{"compound": "Sr2MnGe2OS6", "space_group": "P-421m", "method": "DFT (r2SCAN)", "volume [Å³ per atom]": 23.6, "expt.": "volume 23.42 Å³/atom (293 K, diffraction)"}
{"compound": "CaAl2O4", "space_group": "P21/m", "method": "HSE06 with spin-orbit coupling", "computed band gap [eV]": 6.91}
{"compound": "PbGe₇O₁₆", "space_group": "Immm, no. 71", "method": "DFT (r2SCAN)", "magnetic moment [μB per atom]": 0.00}
{"compound": "zinc phosphorus triselenide (Zn₂P₂Se₆)", "space_group": "C2/m, no. 12", "method": "r2SCAN+rVV10", "bulk modulus [GPa]": 32}
{"compound": "CaRhBi", "space_group": "Pnma, no. 62", "system": "(201) face", "method": "DFT-PBEsol", "surface energy [J/m²]": 0.88}
{"compound": "Hf₂AlSi₂", "space_group": "Immm, no. 71", "method": "DFT (r2SCAN)", "formation energy [eV per atom]": -0.67}
{"compound": "Sc₃₂CrSb₃₁", "space_group": "Im3̄m, no. 229", "method": "DFT (r2SCAN)", "formation energy [eV per atom]": -0.67}
{"compound": "FeSbS", "space_group": "P21/c", "method": "rev-vdW-DF2", "magnetic moment [μB per atom]": 0.00}
{"compound": "Ti₃Cu₄Al₂", "space_group": "P3̄m1, no. 164", "system": "(112̄0) face", "method": "DFT (r2SCAN)", "surface energy [J/m²]": 1.85}
{"compound": "KSbO₂", "space_group": "C2/c, no. 15", "method": "DFT (r2SCAN)", "volume [Å³ per atom]": 18.8}
{"compound": "YTiGe", "space_group": "I4/mmm, no. 139", "method": "r2SCAN+rVV10", "largest atomic moment [μB]": 0.98, "magnetisation [T]": 0.34, "size of the spin polarisation at Fermi level [%]": 40, "lead of parallel spins over the best other order [meV per magnetic atom]": 21}
{"compound": "Zr₄O", "space_group": "R3̄, no. 148", "system": "(112̄6) face", "method": "RPBE", "adsorption energy of H by RPBE [eV]": -1.151}
{"compound": "HfZr2Pt9", "space_group": "P4/mmm", "method": "DFT (r2SCAN)", "volume [Å³ per atom]": 16.2}
{"compound": "LaAl₁₁", "space_group": "I4₁/amd, no. 141", "method": "r2SCAN, harmonic", "lowest optical phonon at Γ (negative if imaginary) by r2SCAN [cm⁻¹]": 57, "highest phonon at Γ without the LO shift by r2SCAN [cm⁻¹]": 371, "lowest phonon among the waves that double the cell (negative if imaginary) by r2SCAN [cm⁻¹]": 42, "most imaginary phonon (negative, or 0 if there is none) by r2SCAN [cm⁻¹]": 0, "top of the phonon spectrum by r2SCAN [cm⁻¹]": 371, "mean phonon frequency by r2SCAN [cm⁻¹]": 213}
{"compound": "Ba5Sb2O2", "space_group": "P4/mmm", "method": "DFT (r2SCAN)", "electrons' distance to the next band at their edge [eV]": 0.63, "holes' least distance to the next band, among the states near their edge [eV]": 0.00, "hole mass in the lightest direction [mₑ]": 0.29, "hole mass in the heaviest direction [mₑ]": 0.65, "distance from the holes' edge to the other spin's [eV]": 0.00, "holes' distance to the next band at their edge [eV]": 0.00}
{"compound": "NaSr2IrO6", "space_group": "P21/c", "method": "DFT (r2SCAN)", "bulk modulus [GPa]": 86}
{"compound": "cubic Sc2O3", "space_group": "Ia-3", "method": "DFT (r2SCAN)", "density [g/cm³]": 3.85, "energy above competing phases [meV/atom]": -898, "cohesive energy [eV/atom]": 7.17, "expt.": "density 3.864 g/cm³ (cubic, 298 K), cohesive energy 7.07 eV per atom (heats of formation)"}
{"compound": "La₄Ga₂O", "space_group": "I4/mmm, no. 139", "method": "DFT (r2SCAN)", "magnetic moment [μB per atom]": 0.00}
{"compound": "PbCdTe₂", "space_group": "R3̄m, no. 166", "system": "Vac_Te⁰", "method": "r2SCAN+rVV10", "change of the net moment by a vacancy [μB]": 0.00}
{"compound": "SrBi₂O₄", "space_group": "C2/m, no. 12", "method": "r2SCAN+rVV10", "volume [Å³ per atom]": 17.8}
{"compound": "NbTe5", "space_group": "Cmcm", "method": "r2SCAN+D4", "volume [Å³ per atom]": 32.7}
{"compound": "Ba₂AgInO₄", "space_group": "P4/mmm, no. 123", "method": "DFT (r2SCAN)", "magnetic moment [μB per atom]": 0.00}
{"compound": "Sr₂Fe₂Ge₂N", "space_group": "C2/m, no. 12", "method": "DFT (r2SCAN)", "magnetic moment [μB per atom]": 0.00}
{"compound": "Ca₈Ge₇MoO₂₄", "space_group": "P1̄, no. 2", "method": "r2SCANh", "remark": "the magnetic order is undecided", "magnetic moment [μB per atom]": 0.05}
{"compound": "Mg₂Rh₃Si", "space_group": "Cmmm, no. 65", "method": "DFT (r2SCAN)", "volume [Å³ per atom]": 13.8}
{"compound": "Ag₂Te₂Se", "space_group": "R3̄m, no. 166", "system": "(100) face", "method": "r2SCAN+rVV10", "work function [eV]": 5.18}
{"compound": "Mg₂CdS₃", "space_group": "Fdd2, no. 43", "method": "DFT (r2SCAN)", "magnetic moment [μB per atom]": 0.00}
{"compound": "LaRhO3", "space_group": "Pnma", "method": "DFT (r2SCAN)", "elongation of the equilibrium shape": 1.01, "flatness of the equilibrium shape": 1.017, "mean surface energy of the equilibrium shape [J/m²]": 1.54, "formation energy of a 5 nm particle [eV per atom]": -2.235}
{"compound": "Sc₃₀Ti₆N₃₆F", "space_group": "P1, no. 1", "system": "spin-restricted", "method": "DFT (r2SCAN)", "density [g/cm³]": 4.47, "cohesive energy [eV/atom]": 6.52, "states at Fermi level [per eV per atom]": 0.137}
{"compound": "Pb₇GaTi₈O₂₄", "space_group": "P4mm, no. 99", "method": "DFT (r2SCAN)", "bulk modulus [GPa]": 72}
{"compound": "Dy₂Co₂I", "space_group": "P6₃/mmc, no. 194", "method": "DFT (r2SCAN)", "formation energy [eV per atom]": -0.62}
{"compound": "SrYScTe₄", "space_group": "Pnma, no. 62", "method": "HSE06+D3", "magnetic moment [μB per atom]": 0.00}